Simulation summary

Task: estimate the PBEsol+SOC result for Ti$_2$CoAl$_3$ (R$\bar{3}$m).
Answer: density of states within about 0.2 eV of the Fermi level 1.061 states/eV per atom

Q: What does DFT-PBEsol give for Si$_7$C (P$\bar{4}$m2) (at p = 15 GPa)?
A: The density of states within about 0.2 eV of the Fermi level is 0.090 states/eV per atom.

Task: estimate the HSE12s result for LaYMo2B2N2 (P4mm).
Answer: density of states within about 0.2 eV of the Fermi level 0.170 states/eV per atom

Q: What does DFT (LDA) give for MgZr3Ir2NiAl2 (Amm2)?
A: The density of states within about 0.2 eV of the Fermi level is 0.607 states/eV per atom.

Task: estimate the vdW-DF3-opt2 result for RuGaGe (F$\bar{4}$3m).
Answer: density of states within about 0.2 eV of the Fermi level 0.602 states/eV per atom and mean Fermi velocity 6.623 10⁵ m/s

Q: What does DFT-r2SCAN give for AuSn (I4/mmm)?
A: The density of states within about 0.2 eV of the Fermi level is 0.427 states/eV per atom, the Drude plasma energy (mean over directions) is 9.237 eV, the Drude plasma energy (in the basal plane) is 9.342 eV, the Drude plasma energy (along c) is 9.023 eV, the resistivity times mean free path, ρλ (mean over directions) is 7.891 10⁻¹⁶ Ω m² and the resistivity times mean free path, ρλ (in the basal plane) is 7.697 10⁻¹⁶ Ω m².

When unstrained Ag (Fm-3m) is measured, the plasma energy is 9 eV (approximate, Drude plasma energy) and the plasma energy is 8.9 eV (Drude fit to optical data).
Task: estimate the optB88-vdW result for Ag (+3% (111) biaxial strain, out-of-plane dimension fixed).
Answer: density of states within about 0.2 eV of the Fermi level 0.277 states/eV per atom, mean Fermi velocity 14.17 10⁵ m/s, Drude plasma energy (mean over directions) 8.935 eV, Drude plasma energy (in the basal plane) 8.903 eV, Drude plasma energy (along c) 9.000 eV and resistivity times mean free path, ρλ (mean over directions) 8.978 10⁻¹⁶ Ω m²

Q: What does optB86b-vdW give for SrBi$_2$S$_6$ (P$\bar{3}$1m)?
A: The density of states within about 0.2 eV of the Fermi level is 0.370 states/eV per atom.

Q: What does rMS-RPBEl give for In$_2$Si (I4/mcm) (lattice parameters set to In$_2$Al values)?
A: The density of states within about 0.2 eV of the Fermi level is 0.409 states/eV per atom.

Q: What does MS-PBEl give for Ga (Cmcm)?
A: The density of states within about 0.2 eV of the Fermi level is 0.353 states/eV per atom and the mean Fermi velocity is 14.10 10⁵ m/s.

Task: estimate the r²SCAN+rVV10 result for TiNi$_2$Al$_3$ (P4/mmm) (lattice parameters set to CoNi$_2$Al$_3$ values).
Answer: density of states within about 0.2 eV of the Fermi level 0.423 states/eV per atom

Q: What does DFT-r2SCAN give for LaIrAs (I4$_1$md)?
A: The density of states within about 0.2 eV of the Fermi level is 0.534 states/eV per atom.

Task: estimate the HSEsol result for Ba$_2$ZrNbO$_6$ (Fm$\bar{3}$m).
Answer: density of states within about 0.2 eV of the Fermi level 0.191 states/eV per atom

Task: estimate the MS-B86bl result for Cu$_2$Zn$_3$ (R$\bar{3}$m) (lattice parameters set to Pd$_2$Zn$_3$ values).
Answer: density of states within about 0.2 eV of the Fermi level 0.233 states/eV per atom

Q: What does DFT-HSE06 give for Fr2ZnF5 (P4/mmm) (-1% uniaxial strain along [110]) (remark: doubtful: the average over energy may be far from the value at the Fermi level itself, and can even change the other way)?
A: The density of states within about 0.2 eV of the Fermi level is 0.692 states/eV per atom.

Q: What does DFT (LDA) give for YTiIrZn (F-43m) (on the lattice of YScIrZn)?
A: The density of states within about 0.2 eV of the Fermi level is 0.857 states/eV per atom and the mean Fermi velocity is 2.555 10⁵ m/s.

Task: estimate the DFT-PBEsol result for HfZr$_2$TaN$_4$ (P2/m).
Answer: density of states within about 0.2 eV of the Fermi level 0.344 states/eV per atom

Q: What does DFT (LDA) give for TaNb$_3$C$_2$Sb$_2$ (P3m1)?
A: The density of states within about 0.2 eV of the Fermi level is 0.534 states/eV per atom.

Q: What does DFT-HSE06 give for BaFe$_2$SbAs (I4mm) (remark: doubtful: a missing or small moment may come from starting with too little spin, or none)?
A: The density of states within about 0.2 eV of the Fermi level is 0.317 states/eV per atom, the shear modulus (Hill average) is 41.03 GPa, the Young's modulus (Hill average) is 102.6 GPa, the elastic constant C11 is 173.7 GPa, the elastic constant C12 is 22.02 GPa and the elastic constant C13 is 56.35 GPa.

Q: What does DFT-r2SCAN give for Mo$_3$AsP$_2$ (P$\bar{6}$m2)?
A: The density of states within about 0.2 eV of the Fermi level is 0.408 states/eV per atom, the Drude plasma energy (mean over directions) is 5.288 eV, the Drude plasma energy (in the basal plane) is 4.991 eV, the Drude plasma energy (along c) is 5.836 eV, the resistivity times mean free path, ρλ (mean over directions) is 11.65 10⁻¹⁶ Ω m² and the resistivity times mean free path, ρλ (in the basal plane) is 13.11 10⁻¹⁶ Ω m².

Task: estimate the DFT-PBEsol result for In$_2$B$_2$P$_3$As (P$\bar{4}$m2).
Answer: density of states within about 0.2 eV of the Fermi level 0.152 states/eV per atom, shear modulus (Hill average) 27.52 GPa, Young's modulus (Hill average) 75.35 GPa, elastic constant C11 127.4 GPa, elastic constant C12 83.63 GPa and elastic constant C13 67.92 GPa

Q: What does vdW-DF-cx give for VPtSi (P6$_3$/mmc)?
A: The density of states within about 0.2 eV of the Fermi level is 1.003 states/eV per atom, the spin polarisation near the Fermi level is 34.16 % and the largest spin moment on one atom is 0.574 μB.

Task: estimate the DFT (LDA) result for BaIrPdO$_6$ (P312) (-2.4% (0001) biaxial strain, out-of-plane dimension fixed).
Answer: density of states within about 0.2 eV of the Fermi level 0.579 states/eV per atom, spin polarisation near the Fermi level 7.09 % and largest spin moment on one atom 1.064 μB

Q: What does DFT (LDA) give for In2Ga2Sb3As (P3m1) (+3% biaxial strain in the (0001) plane, other dimensions held)?
A: The density of states within about 0.2 eV of the Fermi level is 0.092 states/eV per atom, the energy relative to the unstrained cell is 18.62 meV/atom and the mean in-plane stress, positive in tension is 3.162 GPa.

Q: What does DFT (LDA) give for InGaPSb (P3m1)?
A: The density of states within about 0.2 eV of the Fermi level is 0.202 states/eV per atom and the mean Fermi velocity is 3.672 10⁵ m/s.

Task: estimate the DFT-PBEsol result for CaAg$_2$In (P4/mmm).
Answer: density of states within about 0.2 eV of the Fermi level 0.464 states/eV per atom, shear modulus (Hill average) 21.75 GPa, Young's modulus (Hill average) 58.20 GPa, elastic constant C11 88.18 GPa, elastic constant C12 40.85 GPa and elastic constant C13 51.37 GPa

Task: estimate the DFT-PBEsol result for Y$_2$RuPtZn (Imm2).
Answer: density of states within about 0.2 eV of the Fermi level 0.530 states/eV per atom, shear modulus (Hill average) 39.07 GPa, Young's modulus (Hill average) 105.7 GPa, Poisson's ratio (Hill average) 0.353, longitudinal speed of sound in a polycrystal 4.344 km/s and transverse speed of sound in a polycrystal 2.069 km/s

Task: estimate the MS2 result for MgTiGa$_2$ (P4/mmm) (lattice parameters set to MgZrGa$_2$ values).
Answer: density of states within about 0.2 eV of the Fermi level 0.422 states/eV per atom and mean Fermi velocity 5.081 10⁵ m/s

Q: What does vdW-DF-cx give for Ti$_2$W$_2$C$_3$ (I4/mmm)?
A: The density of states within about 0.2 eV of the Fermi level is 0.510 states/eV per atom.

Q: What does TPSS give for YNiAs (P63/mmc)?
A: The density of states within about 0.2 eV of the Fermi level is 0.422 states/eV per atom.

Q: What does DFT (LDA) give for Al$_3$N$_2$Sb (P3m1)?
A: The density of states within about 0.2 eV of the Fermi level is 0.203 states/eV per atom.

Task: estimate the r²SCAN+rVV10 result for AgSn$_2$Te$_3$ (Immm) (uniaxially strained by +1% along [010]).
Answer: density of states within about 0.2 eV of the Fermi level 0.370 states/eV per atom